Calculations on Bi2O3 (bismuth trioxide) in P21/m with r²SCAN yield a net magnetization of 0.0 Bohr magnetons per atom.
Calculations on MgCr2Te4 in Fd-3m with r2SCAN+rVV10 yield a modulus of rigidity of 22 GPa and a Young modulus of 58 GPa.
When RhIn (Pm-3m) is measured, the volume is 16.32 Å³/atom (diffraction). Calculations on CsCl-type RhIn in Pm-3m with r²SCAN yield an atomic volume of 16 Å³ per atom.
Calculations on Fe3H in P4/nmm with r²SCAN yield a maximum local magnetic moment of 2.77 Bohr magnetons, a magnetisation μ0M of 2.43 T, a magnitude of the spin polarisation of the Fermi-level density of states of 43 % and a FM stabilisation energy against the most favourable competing order of 190 meV per magnetic atom.